Calculated properties

[DFT (r2SCAN)] MgMo2O7 (P42/m): E_form = -2.20 eV per atom
[r²SCAN+D4] WAsOF7 (P1): E_form = -2.58 eV per atom
[DFT (r2SCAN)] Tl2HgF6 (R-3m): E_form = -1.80 eV per atom
[DFT (r2SCAN)] B19 Ti2NiCu (Pmm2): E_form = -0.22 eV per atom
[DFT (r2SCAN)] alpha-Al2O3 (R-3c): E_form = -3.31 eV per atom [experimental value: formation enthalpy = -400.4 kcal/mol (α, 298.16 K)]
[DFT (r2SCAN)] Zr13Co14Pb7Te6 (R3): E_form = -0.45 eV per atom
[DFT (r2SCAN)] LaPtPb (P63/mmc): E_form = -0.91 eV per atom
[DFT (r2SCAN)] Mn6Ir2N (P4/mmm): E_form = -0.44 eV per atom
[DFT (r2SCAN)] TiCrB (P-62m), treated as non-magnetic: E_form = -0.37 eV per atom
[DFT-PBE] Ru5IrSi4 (P4/mmm), treated as non-magnetic: E_form = -0.47 eV per atom
[DFT (r2SCAN)] BaFe2S3 (Cmcm): E_form = -1.23 eV per atom
[DFT (r2SCAN)] U3ON2 (I4/mmm), treated as non-magnetic: E_form = -1.66 eV per atom
[DFT (r2SCAN)] CuZrF6 (I4/m): E_form = -3.17 eV per atom
[DFT-PBE] Mn2Rh4AlSi (P4/mmm): E_form = -0.64 eV per atom
[DFT (r2SCAN)] antifluorite K2ReBr6 (Fm-3m): E_form = -1.19 eV per atom [experimental value: formation enthalpy = -1036 kJ/mol (solution thermochemistry)]
[DFT-PBEsol] zinc-blende ZnS (F-43m): E_form = -0.82 eV per atom [experimental value: formation enthalpy = -202.9 kJ/mol (sphalerite, 298 K)]